At the r2SCAN level, Sn2Mo in P6222 shows an E_f of 0.06 eV atom⁻¹.

At the r2SCAN+rVV10 level, HgAu2SeS in P31 shows an E_f of -0.10 eV atom⁻¹.

According to r2SCAN+rVV10, NeTl2Ca3O4 in P-3m1 has an E_f of -2.18 eV atom⁻¹.

According to PBE, V2ZnO6 in C2/m has an E_f of -2.13 eV atom⁻¹.

According to r2SCAN, Gd2LuRhS6 in P21/c has an E_f of -1.85 eV atom⁻¹.

At the r2SCAN+rVV10 level, Sc2ICl2 in C2/m shows an E_f of -1.73 eV atom⁻¹.

At the r2SCAN+D4 level, GaTe3Br3 in C2/m (no spin) shows an E_f of -0.48 eV atom⁻¹.

At the r2SCAN level, Au2ReCl6 in Fm-3m shows an E_f of -0.25 eV atom⁻¹.

According to r2SCAN+U+rVV10, tephroite (Mn2SiO4) has an E_f of -2.52 eV atom⁻¹. Experiment gives it a formation enthalpy of -1731.5 kJ/mol (tephroite, 298.15 K).

According to PBE, MoAlNaO5 in C2/c has an E_f of -2.24 eV atom⁻¹.

At the r2SCAN level, VNbC2 in R-3m shows an E_f of -0.54 eV atom⁻¹.

According to r2SCAN, Fe2CaP2 in I4/mmm has an E_f of -0.76 eV atom⁻¹.

At the r2SCAN+rVV10 level, rhombohedral LaOF shows an E_f of -4.20 eV atom⁻¹. When it is measured, the formation enthalpy is -1211 kJ/mol (powder, 298 K, oxide melt drop solution calorimetry).

According to r2SCAN+rVV10, GaMnGe in P4/nmm has an E_f of -0.13 eV atom⁻¹.

According to PBE, Pr3Co11B4 in P6/mmm has an E_f of -0.25 eV atom⁻¹.

According to r2SCAN, NbTbO4 in C2/m has an E_f of -3.36 eV atom⁻¹.

At the r2SCAN+U level, CrCs3F5 in P4/mmm shows an E_f of -2.78 eV atom⁻¹.

At the r2SCAN level, OsMgGe2 in Immm shows an E_f of 0.04 eV atom⁻¹.

At the r2SCAN level, Mn2IrBe3 in P63/mmc shows an E_f of -0.38 eV atom⁻¹.

At the r2SCAN level, Nb2Li3B6 in P-6m2 shows an E_f of -0.53 eV atom⁻¹.

According to r2SCAN, GdC6 in R-3m has an E_f of -0.04 eV atom⁻¹.

According to r2SCAN+rVV10, WO3 in Pnma has an E_f of -2.26 eV atom⁻¹. Measurements on WO3 (monoclinic, P21/c) find a formation enthalpy of -842.7 kJ/mol (298 K).

According to r2SCAN+U, CrTlF3 in P21/c has an E_f of -2.38 eV atom⁻¹.

According to PBE, Hf3N4 in P-43m has an E_f of -1.24 eV atom⁻¹.